ThCo₂Si₂ [I4/mmm] by rVV10 -> total magnetic moment per atom 0.2 μ_B/atom
Fe₃Sn, film with its surfaces parallel to the (0001) planes, approximately 8 Å thick, with Re on the outermost Sn sites by WC (remark: doubtful) -> total magnetic moment per atom 1.3 μ_B/atom
ThCr2Si2-type BaFe₂As₂, (100)-oriented surface, 7.8-Å-thick slab by PBEsol -> total magnetic moment per atom 0.5 μ_B/atom
MnGe [P2₁3] by PBE -> total magnetic moment per atom 1.0 μ_B/atom; vs measured: saturation moment per atom 0.95 μB (B20, in a saturating field, 5 K, approximate; field-induced technical saturation above about 13 T, helimagnet, magnetization curves)
L11 NiCu [R-3m], (11-20) surface, 7.4 Å film by PBEsol (remark: doubtful) -> total magnetic moment per atom 0.2 μ_B/atom
CdCl2-type CoCl2 [R-3m], sheet, 2 layers by vdW-DF-cx -> total magnetic moment per atom 1.0 μ_B/atom
L12 Fe₃Ge, (111)-oriented surface, 4.2-Å-thick slab by r2SCAN -> total magnetic moment per atom 2.1 μ_B/atom
CoAg [P6̄m2], (112̄0)-oriented surface, 5.3-Å-thick slab by PBEsol -> total magnetic moment per atom 0.9 μ_B/atom
β-FeB by LDA -> total magnetic moment per atom 0.6 μ_B/atom; vs measured: saturation moment per atom 0.56 μB (FeB type, bulk magnetic measurements)
MnFeNi₂ [Pmmm], (110)-oriented surface, 6.3-Å-thick slab by PBE -> total magnetic moment per atom 2.0 μ_B/atom
V₄GaS₈ [F4̄3m], (001)-oriented surface, 9.7-Å-thick slab by PBE -> total magnetic moment per atom 0.4 μ_B/atom
CdFeO₂ [I4₁22] by LDA -> total magnetic moment per atom 0.7 μ_B/atom
MnZn [Pm3̄m], (110)-oriented surface, 8.3-Å-thick slab by PBEsol -> total magnetic moment per atom 1.6 μ_B/atom
CoCuAl [P3m1], (112̄0)-oriented surface, 5.3-Å-thick slab by PBE -> total magnetic moment per atom 0.4 μ_B/atom
TiNbO₄ [P2₁/c], (001)-oriented surface, 7.6-Å-thick slab by PBE (remark: doubtful) -> total magnetic moment per atom 0.2 μ_B/atom
bcc Fe, (001)-oriented surface, 8.5-Å-thick slab by PBE -> total magnetic moment per atom 2.6 μ_B/atom
Pt₃Ni₄ [C2/m] by r2SCAN -> total magnetic moment per atom 0.6 μ_B/atom
TiVO4 [Cmmm], (010) surface, 13.1 Å film by r2SCAN -> total magnetic moment per atom 0.2 μ_B/atom
CoPt₂Ni [Pmmm], (110)-oriented surface, 6.4-Å-thick slab by PBE -> total magnetic moment per atom 0.9 μ_B/atom
Co₂Pd, film with its surfaces parallel to the (110) planes, roughly 7 Å in thickness, a {100} face of the cubic parent, outermost palladium substituted with iridium by PBE -> total magnetic moment per atom 1.4 μ_B/atom
L12 Fe₃Pt, (111)-oriented surface, 4.2-Å-thick slab by PBEsol -> total magnetic moment per atom 2.2 μ_B/atom
ThCr2Si2-type LaCo₂P₂, (101)-oriented surface, 3.5-Å-thick slab by PBEsol -> total magnetic moment per atom 0.1 μ_B/atom
CoNiIn₂ [P4/mmm] by LDA -> total magnetic moment per atom 0.1 μ_B/atom
NiPS₃, 2D form by PBE (remark: not the ground state) -> total magnetic moment per atom 0.4 μ_B/atom
cubic NiO, (110)-oriented surface, 4.5-Å-thick slab by optB86b-vdW (remark: not the ground state; doubtful) -> total magnetic moment per atom 0.1 μ_B/atom
RhCo [R3̄m], (101̄0)-oriented surface, 6.1-Å-thick slab by PBE -> total magnetic moment per atom 1.4 μ_B/atom
tetrataenite (NiFe) by r2SCAN -> total magnetic moment per atom 1.7 μ_B/atom; vs measured: Fe0.5Ni0.5 (alloy, Fm-3m): saturation moment per atom 1.69 μB (experimental value quoted from Swartzendruber et al.)
face-centered cubic Co, (111)-oriented surface, 6.1-Å-thick slab by optB88-vdW -> total magnetic moment per atom 1.7 μ_B/atom
Cd₂Al₃CrS₈ [R3̄m] by WC -> total magnetic moment per atom 0.2 μ_B/atom
TiCrN2 [P4/mmm], (110) surface, 8.3 Å film by PBEsol -> total magnetic moment per atom 0.7 μ_B/atom
GdInN₂ [R3̄m], (112̄0)-oriented surface, 3.5-Å-thick slab by r2SCAN -> total magnetic moment per atom 1.8 μ_B/atom
hcp Gd [P6₃/mmc] by PBE -> total magnetic moment per atom 7.7 μ_B/atom; vs measured: saturation moment per atom 7.63 μB (low-temperature saturation magnetization)